[SOGGA] Au5Pd (P4/mmm): density of states within about 0.2 eV of the Fermi level = 0.335 states/eV per atom
[DFT (PBEsol)] AlIn4P4Sb (Imm2): hole mass (harmonic mean over directions) = 0.131 m_e, shear modulus (Hill average) = 31.57 GPa, Young's modulus (Hill average) = 81.28 GPa, highest zone-centre vibration of the computed cell = 414.8 cm⁻¹, energy of mixing from In4AlSb5 and In4AlP5 in the Imm2 structure = 26.01 meV/atom, Poisson's ratio (Hill average) = 0.287
[r²SCAN+D3(BJ)] LaO3Sc (P-6m2): volume = 18.5 Å³/atom [measured: LaO3Sc (Pnma): volume = 13.31 Å³/atom (diffraction)]
[DFT-LDA] AuGa6La (P4/mmm), biaxial ε∥ = +2%, (100) plane: calculated band gap = 0.00 eV
[optB88-vdW] BrI2Lu (P21/m): calculated smallest direct gap = 2.583 eV
[r2SCAN meta-GGA] K2NiF4-type Ba2O4Sn: calculated band gap = 3.42 eV
[B1WC] CuLaOTe (P4/nmm): calculated smallest direct gap = 2.254 eV [measured: band gap = 2.3 eV (ZrCuSiAs type, direct)]
[HSEsol] ZrAl2Ga (I4/mmm): elastic Debye temperature = 536.0 K
[DFT (PBEsol)] InKSe (Cmcm): formation energy = -0.54 eV/atom
[r2SCAN meta-GGA] InLuScZn (I4/mmm), biaxial ε∥ = +1.5%, (110) plane: strain normal to the (110) plane = -1.753 %
[r²SCAN+SOC] Bi2PSbTl4 (I-4), using the In4SbPBi2 cell parameters: density of states within about 0.2 eV of the Fermi level = 0.116 states/eV per atom
[PET-MAD-S 1.6 (machine-learned potential)] Al2MoW (Fm-3m): formation energy = 0.23 eV/atom
[DFT (PBEsol)] CaGa2Ni2Sc (P-3m1): elastic constant C33 = 92.89 GPa, elastic constant C44 = 27.72 GPa, Poisson's ratio (Hill average) = 0.326, longitudinal speed of sound in a polycrystal = 4.675 km/s, transverse speed of sound in a polycrystal = 2.375 km/s, elastic Debye temperature = 305.8 K
[r2SCAN meta-GGA] MgTe (F-43m), biaxial ε∥ = -0.8%, (001) plane: energy relative to the unstrained cell = 0.507 meV/atom, mean in-plane stress, positive in tension = -0.316 GPa
[HSE06+D3(BJ)] AlGeSbSe (P3m1): volume = 25.9 Å³/atom
[MACE-MPA-0 (machine-learned potential)] GaPtTi (P63/mmc): formation energy = -0.51 eV/atom